[r2SCAN0] Al3BP4 in P-4m2, on the lattice of Ga3BP4: computed minimum vertical band gap = 2.498 eV
[WC] AuIr₂Ti in P4/mmm, same cell size and shape as TiIr₂Cu: density of states N(E) averaged over approximately EF ± 0.2 eV = 0.560 states/eV per atom, avg. Fermi velocity vF = 4.329 10⁵ m/s
[DFT (PBEsol)] Nb₂ScYO₈ in I4̄: ω_max(Γ) of the simulation cell = 777.5 cm-1
[SevenNet-0 (machine-learned potential)] ordered SrZn₀.₅Cd₀.₅OS in Cm: arithmetic mean of the Voigt and Reuss shear moduli = 26.50 GPa, VRH-averaged elastic modulus E = 68.97 GPa, Poisson's ratio from the Hill-averaged bulk and shear moduli = 0.301, polycrystalline longitudinal sound velocity = 4.632 km s⁻¹, shear sound speed (polycrystalline) = 2.471 km s⁻¹, Debye characteristic temperature from elastic data = 295.7 K
[HSE06 hybrid DFT] SnSi7 in Cm, +0.8% biaxial strain in the (001) plane: computed band-gap energy = 0.79 eV
[DFT (PBEsol)] ZrGeO4 in I41/a, +0.75% biaxial strain in the (001) plane: energy difference ΔE with respect to the unstrained lattice = 1.674 meV/atom, mean in-plane normal stress in the tension-positive convention = 3.407 GPa
[DFT (PBEsol)] zirconium dialuminide in P6/mmm, under uniaxial strain of -4.5% in the [11̄00] direction (remark: without LO-TO splitting): highest phonon wavenumber at q = 0 (without LO–TO splitting) = 455 cm-1
[HSE06 hybrid DFT] Y2Au3Zn in R-3m: cell volume per atom = 20.6 A^3/atom
[MACE-MPA-0 (machine-learned potential)] Al₃Fe₂Ca in P4/mmm, [110]–[001] shear strain: +2.25%: energy difference ΔE with respect to the unstrained lattice = 1.803 meV/atom, σ_shear = 1.636 GPa
[r2SCAN+D3(BJ)] AuAsSe in Cm, same cell size and shape as AuAsTe: lowest zone-centre optic mode frequency (negative when imaginary) = 61.61 cm-1
[optPBE-vdW] niobium diarsenide in C2/m: cell volume per atom = 18.7 A^3/atom; vs measured: volume = 18.01 Å³/atom (295 K, diffraction)
[r2SCAN meta-GGA] Al₃Cu₂Mn in Cmmm: cell volume per atom = 13.1 A^3/atom
[rigid-ion Morse (force field)] ordered Zr₀.₅Ti₀.₅GeO₄ in Immm: cell volume per atom = 10.5 A^3/atom
[r2SCAN meta-GGA] LuGeTe in P4/nmm, same cell size and shape as ScGeTe: density of states N(E) averaged over approximately EF ± 0.2 eV = 0.415 states/eV per atom
[PET-OMat-S (machine-learned potential)] NiMoTi₂ in P4/mmm (remark: without LO-TO splitting): highest phonon wavenumber at q = 0 (without LO–TO splitting) = 295 cm-1
[PET-OMAD-S (machine-learned potential)] AlCuGe in F4̄3m: cell volume per atom = 16.5 A^3/atom